First-principles data

Calculations on LaGaO3 [Imma] with AM05 yield a computed band gap of 3.34 eV. In experiments on LaGaO3 (Pnma), the band gap is 4.4 eV. Calculations on Cs$_2$AgBiCl$_6$ (cesium silver bismuth chloride) [I4/m, tetragonal] with HSE yield a computed band gap of 2.75 eV. Experimentally, Cs2AgBiCl6 (elpasolite (double perovskite), Fm-3m) has a band gap of 2.77 eV (powder, indirect). With HSE, we obtain for the Al4 Sc1 Y3(110) surface [P4/mmm, tetragonal] (7.4 Å thick film) a computed band gap of 0.00 eV. Calculations on the C1 N1 Nb2 Ta2(11$\bar{2}$0) surface [P3m1, trigonal] (9.3 Å thick film) with BEEF-vdW yield a computed band gap of 0.00 eV. Calculations on a slab cut parallel to the (100) plane of As2 Ba1 Ni1 Ti1 (~12 Å thick, outermost Ti replaced by Ta) with HSE yield a computed band gap of 0.00 eV. Calculations on Ca1 Li1 Mg1 N3 Si1 [C2/m, monoclinic] with HSE yield a computed band gap of 4.22 eV. As measured, Ca1 Li1 Mg1 N3 Si1 (C2/m) has a band gap of 4.6 eV (powder, doped, UV/vis reflectance edge). Calculations on the Hf1 N4 Nb1 Zr2(110) surface [P4/mmm, tetragonal] (6.7 Å thick film) with r2SCAN+D3(BJ)-ATM yield a computed band gap of 0.00 eV. Calculations on a two-dimensional structure of Pt1 S3 Se7 Sn4 [Cm, monoclinic] (1L) with HSE yield a computed band gap of 1.68 eV. Calculations on the Ag1 Ba2 Li1 P2(11$\bar{2}$0) surface [P$\bar{6}$m2, hexagonal] (4.4 Å thick film) with N12 yield a computed band gap of 0.64 eV. Calculations on the Ba1 Ca4 Zn1(110) surface [P4/mmm, tetragonal] (5.4 Å thick film) with GGA-PBEsol yield a computed band gap of 0.00 eV. With HSE, we obtain for NbNi4 [Imma] a computed band gap of 0.00 eV. With HSE, we obtain for the Ga1 Ni1 Zr4(100) surface [I422, tetragonal] (13.3 Å thick film) a computed band gap of 0.00 eV. Calculations on BaAl2Te4 [P4/nbm] with HSE yield a computed band gap of 2.33 eV. With evGW0@r2SCAN, we obtain for CuI2Cl [P21/m] a computed band gap of 1.40 eV. With BEEF-vdW, we obtain for the Mg1 S2 Se1 Zn2(100) surface [Imm2, orthorhombic] (7.8 Å thick film) a computed band gap of 2.44 eV. Calculations on GeSe$_2$ (germanium diselenide) [P3$_1$21, trigonal] with OFR2 yield a computed band gap of 1.12 eV. When GeSe2 (amorphous, glass) is measured, the optical gap is 2.24 eV (approximate). With r²SCAN, we obtain for the (11-20) surface of SrNiH6 [R-3m] (9.3 Å film) a computed band gap of 2.44 eV. Calculations on the Ir1 Pt1 Rh2(11$\bar{2}$0) surface [R$\bar{3}$m, rhombohedral] (4.1 Å thick film) with HSE12s yield a computed band gap of 0.00 eV. Calculations on the Nb1 O5 V1(100) surface [P4/nmm, tetragonal] (10.2 Å thick film) with HSE yield a computed band gap of 3.33 eV. With HSE, we obtain for the Ca1 P1 Zr1(100) surface [P4/nmm, tetragonal] (18.5 Å thick film) a computed band gap of 0.00 eV. With WC, we obtain for K2 S2 Sc2 Se1 Te1 [Cm, monoclinic] a computed band gap of 0.91 eV. With r²SCAN, we obtain for the (100) surface of YNiP2 [I-4m2] (9.4 Å film) a computed band gap of 0.00 eV. Calculations on the Mg1 Pd2 Sb1(110) surface [Fm$\bar{3}$m, cubic] (6.8 Å thick film) with r²SCAN yield a computed band gap of 0.00 eV. With HSE12s, we obtain for the Ca1 Ga1 Rh1 Y1(010) surface [Amm2, orthorhombic] (8.1 Å thick film) a computed band gap of 0.00 eV.